First-principles data

At the PBE+D3(BJ) level, HfZr3S2Se6 (Pm) shows a cell volume per atom of 23.7 A^3/atom.
According to PET-OMAD-S+D3(BJ) (machine-learned potential), In$_2$Al$_5$PAs$_6$ (Cm) (+5.4% [100]/[010] shear strain) has an energy difference ΔE with respect to the unstrained lattice of 5.329 meV/atom and a τ of 1.379 GPa.
At the HSE06 level, CoSnO$_3$ (R-3) (remark: not the ground state) shows a magnetization M of 0.00 Bohr magnetons per atom.
According to PBE, ZrN (P63/mmc) has a DOS near E$_F$ (about ±0.2 eV) of 0.265 states/eV per atom.
According to PBEsol, Hg$_2$BiCl (R3m) has a theoretical E$_{gap}$ of 0.00 eV.
At the PBE level, GaAlBN3 (P3m1) shows an effective mass of electrons of 0.41 mₑ.
At the HSE06 level, YSc$_2$N$_3$ (P-3m1) (remark: doubtful: the step to a band edge, which was taken from another method's bands, may not hold here) shows a theoretical smallest valence-to-conduction band gap at the same k-point of 1.793 eV.
At the PBEsol level, Nb$_2$ZrRe (P2/m) shows a DOS near E$_F$ (about ±0.2 eV) of 0.966 states/eV per atom and a Fermi-surface average of v$_F$ of 4.439 10⁵ m/s.
At the PBEsol level, CoRuGeSi (Pmn2$_1$) shows a DOS near E$_F$ (about ±0.2 eV) of 0.570 states/eV per atom, a spin polarization near the Fermi level of -12.50 % and a maximum spin magnetic moment on a single atom of 0.441 Bohr magnetons.
At the r2SCAN+D3(BJ) level, ZnGa2S4 (I-42m) shows an enthalpy of formation of -0.94 eV/atom.
According to PBEsol, BaFCl (P4/nmm) ((001)-plane biaxial strain: +0.75%) has a (001) out-of-plane strain of -0.846 %.
According to PET-OMAD-S (machine-learned potential), Ca$_2$Cd$_3$Si (R-3m) has a G$_{VRH}$ of 27.36 GPa, a Young's modulus (Voigt–Reuss–Hill average) of 69.72 GPa, an elastic stiffness c11 of 92.78 GPa, an elastic stiffness c12 of 34.47 GPa, an elastic stiffness c13 of 32.50 GPa and an elastic stiffness c33 of 79.53 GPa.
According to PBEsol, ordered PbZr$_{0.5}$Ti$_{0.5}$O$_3$ (P4/mmm) has a cell volume per atom of 13.1 A^3/atom.
According to PBE, Sc$_2$Ni$_2$N$_3$Cl$_3$ (P-6m2) has a maximum spin magnetic moment on a single atom of 1.064 Bohr magnetons.
At the PBEsol level, LiCuIn2Se4 (I-4) (-0.5% biaxial strain in the (001) plane) shows a theoretical E$_{gap}$ of 0.45 eV. When unstrained LiCuIn2Se4 (alloy, I-42d) is measured, the band gap is 1.5 eV.
At the BLYP level, TaTiSi$_2$ (Cmmm) shows a cell volume per atom of 16.3 A^3/atom.